First-principles data

Mg₂Zr₂Sc [I4/mmm] | SevenNet-0 (machine-learned potential) (remark: doubtful: it relaxed to a cell whose proportions differ from the given one's by over 8%) | V/N: 23 Å3/atom
Hf3Ta2N5 [C2/m] | GGA-PBEsol | V/N: 11 Å3/atom
CuMo8 [I4/mmm], +0.5% uniaxial strain along [110] | r²SCAN | V/N: 15 Å3/atom
ordered Cd₀.₅Zn₀.₅Te [P3m1] | r²SCAN | V/N: 32 Å3/atom
AgIn3As2Te2 [P-4m2] | GGA-PBEsol | V/N: 30 Å3/atom
Sn2Pb2SeTe3 [Cmmm] | r²SCAN | V/N: 32 Å3/atom
Co₄Rh₅Zn [P4/mmm], +2% uniaxial strain along [100] | GGA-PBEsol | V/N: 12 Å3/atom
C₁₂H₉NOS₂ [P2₁/c] | HSE06+D3 | V/N: 11 Å3/atom [experimental value: volume 11.04 Å³/atom (100 K, diffraction)]
FeCo₇ [Pmmm] | GGA-PBEsol | V/N: 10 Å3/atom
SiC (carborundum) [P3m1] | r²SCAN | V/N: 10 Å3/atom [experimental value: SiC (R3m): volume 10.33 Å³/atom (diffraction)]
LaPtSn₂Si [I4mm] | OFR2 | V/N: 23 Å3/atom
C₁₆H₄F₆P₂Se₂ [P1̄] | rVV10 | V/N: 13 Å3/atom